First-principles data

We ran r2SCAN meta-GGA on zinc-blende manganese telluride and found that its shear modulus is 12 GPa and its Young's modulus is 33 GPa. In experiments on MnTe (F-43m), the Young's modulus is 34 GPa (film, nanoindentation on the). When RbNa2ScCl6 [C2] is calculated with r2SCAN+rVV10, the shear modulus is 8 GPa and the Young's modulus is 20 GPa. We ran DFT (PBEsol) on Mg2Ni3Sn2 [R3m] and found that its shear modulus is 46 GPa and its Young's modulus is 121 GPa. When BiGeTe3 [R3m] is calculated with r2SCAN+rVV10, the shear modulus is 5 GPa and the Young's modulus is 14 GPa. We ran DFT (PBEsol) on Sc4CP2 [Pbam] and found that its shear modulus is 65 GPa and its Young's modulus is 162 GPa. When Gd2H4S [R-3m] is calculated with r2SCAN meta-GGA, the shear modulus is 62 GPa and the Young's modulus is 150 GPa. When PtSn4 [Ccce] is calculated with DFT (PBEsol), the shear modulus is 33 GPa and the Young's modulus is 86 GPa. When Zn2Sn2Sb3P [C2] is calculated with r2SCAN meta-GGA, the shear modulus is 30 GPa and the Young's modulus is 76 GPa. When La5Cu2Au3Al15 [I4mm] is calculated with r2SCAN meta-GGA, the shear modulus is 55 GPa and the Young's modulus is 137 GPa. When bismuth ruthenate (Bi2Ru2O7) [Fd-3m] is calculated with r2SCAN meta-GGA, the shear modulus is 87 GPa and the Young's modulus is 226 GPa. We ran r2SCAN meta-GGA on Ca2V3O8 [C2/m] and found that its shear modulus is 56 GPa and its Young's modulus is 147 GPa. When Zr5TiN6 [C2/m] is calculated with r2SCAN meta-GGA, the shear modulus is 159 GPa and the Young's modulus is 398 GPa.